Calculated properties

tetragonal Mn$_{3}$Se$_{2}$ (No. 99) by GGA-PBE => computed band gap 0.00 eV
Ti$_{3}$C$_{2}$Al MAX phase by WC => density of states within about 0.4 eV of the Fermi level 0.330 states/eV per atom
beta-lithium metatitanate (No. 15), (100)-plane biaxial strain: +1% by GGA-PBEsol => hole mass (harmonic mean over directions) 1.194 m_e
hexagonal cadmium selenide, +1.5% uniaxial strain parallel to [11-20] by MACE-MPA-0+D3(BJ) (machine-learned potential) => lowest optical phonon at the zone centre (negative if imaginary) 29.72 cm⁻¹
rhombohedral NiPd (No. 166) by WC (remark: doubtful: it includes the strain energy of another functional's geometry) => energy relative to the P4/mmm structure 32.98 meV/atom
tetragonal La$_{2}$ScAlO$_{6}$ (No. 123) by GGA-PBE => mean electron effective mass 0.64 electron masses
orthorhombic silica (No. 19), (100)-plane biaxial strain: +1.5% by Vashishta (force field) => energy relative to the unstrained cell 1.310 meV/atom, mean in-plane stress, positive in tension 0.982 GPa
tetragonal Ba$_{2}$ZrTiO$_{6}$ (No. 123) by rev-vdW-DF2 => computed band gap 2.16 eV [experimental value: Ba2ZrTiO6 (alloy, Pm-3m): band gap 3.3 eV (diffuse reflectance)]
trigonal Ga$_{2}$AlAs$_{3}$ (No. 156), (0001)-plane biaxial strain: +2.4% by r²SCAN => energy relative to the unstrained cell 13.54 meV/atom, mean in-plane stress, positive in tension 3.757 GPa
S$_{2}$Se$_{2}$VW (P$\bar{6}$m2), fixed TaWS$_{2}$Se$_{2}$ cell by PBE+D3(BJ) => net magnetic moment 0.15 μB per atom
LaPdIn2 (Cmmm) by MACE-MPA-0 (machine-learned potential) (remark: doubtful: it relaxed to a cell whose proportions differ from the given one's by over 8%) => formation energy -0.63 eV per atom
rhombohedral Rb$_{3}$Au$_{3}$Sb$_{2}$ (No. 166) by GGA-PBE => formation energy -0.46 eV per atom
Ni6BSi2 (P-62m) by r²SCAN => density of states within about 0.2 eV of the Fermi level 0.405 states/eV per atom
NaSrP (P-62m), -0.5% biaxial strain in the (0001) plane by GGA-PBE => strain normal to the (0001) plane 0.235 %
trigonal LiAg (No. 156), +2% uniaxial strain parallel to [11-20] by WC => volume 16.9 Å³ per atom [experimental value: unstrained LiAg (Pm-3m): volume 15.90 Å³/atom (diffraction)]
orthorhombic Co$_{2}$RhAl (No. 71) by GGA-PBEsol => volume 11.9 Å³ per atom